Computed values

r2SCAN gives the (20-1) surface of La3Ni2Ga3 (C2/m) (no spin) a surface energy of 0.98 J/m².
PBEsol gives Zr4GaN2 (No. 194) a volume of 15.9 Å³ per atom.
r2SCAN gives Ni2Be (No. 139) a volume of 9.2 Å³ per atom.
the study of a defect (r²SCAN, against HSE06's band edges) gives the O vacancy in Lu2Ge2O7 (No. 12) a defect's formation energy in mid-gap, under the growth that favours it of 0.37 eV.
HSE06 gives Cu2Nb8O21 (No. 12) a volume of 10.9 Å³ per atom. In the lab, it shows a volume of 10.94 Å³/atom (223 K, diffraction).
r2SCAN gives the (11-20) surface of Cd5Te4Se (P3m1) a surface energy of 0.23 J/m².
r2SCAN gives GdVO4 (No. 141) a density of 5.48 g/cm³, an energy above competing phases of -211 meV/atom and a cohesive energy of 6.59 eV/atom. Experimentally, it has a density of 5.47 g/cm³ (single crystal).
HSE06, as a correction to r²SCAN predicts that Hf3SiO8(0 0 1) surface (No. 121) (remark: about 0.4 eV less on a face of like energy) has an electron affinity by HSE06 of 2.51 eV and an ionisation energy by HSE06 of 8.82 eV.
HSEsol predicts that Al32Ge16Te15Se (No. 81) has a volume of 26.0 Å³ per atom.
r²SCAN+rVV10 predicts that Ag2Ga2Se3S(0 0 1) surface (No. 5) has a surface energy of 0.54 J/m².
RPBE gives eta-carbide Mo3Co3C(1 1 1) surface an adsorption energy of O by RPBE of -1.21 eV, an adsorption energy of C by RPBE of 1.17 eV and an adsorption energy of C less that of O by RPBE of 2.38 eV.
r²SCAN+rVV10 predicts that C4O2S4 (No. 14) has a depth of the self-trapped hole's level of 0.27 eV and a hole self-trapping energy of 0.085 eV.